Task: estimate the DFT-LDA result for Al_In (site 1 of 3) in ordered In0.75Ga0.25P0.5Sb0.5 (space group Pm) (site fraction 1/12).
Answer: density of electronic states g(E) within roughly 0.4 eV on either side of the Fermi level 0.126 states/eV per atom

Task: estimate the optB88-vdW result for Ag_Pt (next to 8 Al, 1 Cu, 4 Ni and 1 Pt) in Pt2Ni3CuAl6 (space group Cm) (site fraction 1/6).
Answer: density of electronic states g(E) within roughly 0.4 eV on either side of the Fermi level 0.289 states/eV per atom

Task: estimate the HSE06 hybrid DFT result for neutral V_Hf (13-fold site) in Hf6IrSb2 (space group P31m) (supercell size: 27 atoms, reference: pure elements) (remark: doubtful: it includes the strain energy of another functional's geometry).
Answer: formation energy 2.75 eV

Q: What does AM05 give for Ga substituting for B (7-fold site) in NiB4 (space group R-3m) (1 in 52) (remark: doubtful: it includes the strain energy of another functional's geometry)?
A: The substitutional energy is 1.29 eV.

Task: estimate the HLE17 result for a thin (111)-oriented layer of Cu2P (thickness t ≈ 12 Å).
Answer: density of electronic states g(E) within roughly 0.2 eV on either side of the Fermi level 0.440 states/eV per atom

Q: What does r²SCAN+rVV10 give for neutral Fe_Mo in CsFeMo2O8 (space group P-3) (calculated in a cell of 36 atoms) (remark: not the ground state)?
A: The calculated widest band gap in the vicinity of the Fermi level is 1.247 eV and the calculated energy separation between the highest filled and lowest empty states is 1.247 eV.

Task: estimate the TM result for V2Se (space group P4/nmm).
Answer: density of electronic states g(E) within roughly 0.2 eV on either side of the Fermi level 0.838 states/eV per atom

Task: estimate the HSE06 hybrid DFT result for Sb_Pb (site 1 of 2) in KTlPb2Br6 (space group R3) (site fraction 1/6).
Answer: calculated widest band gap in the vicinity of the Fermi level 2.018 eV, calculated energy separation between the highest filled and lowest empty states 0.000 eV, net magnetic moment of the simulation cell (spin only) 1 μB and maximum local spin moment 0.475 μB

Task: estimate the r²SCAN+rVV10 result for Nb substituting for Mo in Sr2FeMoO6 (space group I4/m) (1 in 4).
Answer: density of electronic states g(E) within roughly 0.4 eV on either side of the Fermi level 0.159 states/eV per atom, electron spin polarization in an energy window around E_F -99.05 %, net magnetic moment of the simulation cell (spin only) 17 μB and maximum local spin moment 3.887 μB

Task: estimate the PET-OMat-S (machine-learned potential) result for P_Si (site 2 of 4) in ordered Ge0.6Si0.4 (space group Imm2) (site fraction 1/20).
Answer: substitutional energy 0.15 eV

Q: What does HSE06 hybrid DFT give for ScMn6Ge6 (space group P6/mmm)?
A: The density of electronic states g(E) within roughly 0.4 eV on either side of the Fermi level is 0.441 states/eV per atom, the electron spin polarization in an energy window around E_F is -39.14 % and the maximum local spin moment is 3.365 μB.
In experiments on it, the ordered moment is 1.94 μB (for Mn, 300 K, neutron powder diffraction).

Q: What does r2SCAN meta-GGA give for the CsNa2Bi(10-11) surface (space group P-3m1) (d_slab = 8.9 Å)?
A: The surface formation energy is 0.29 J m-2.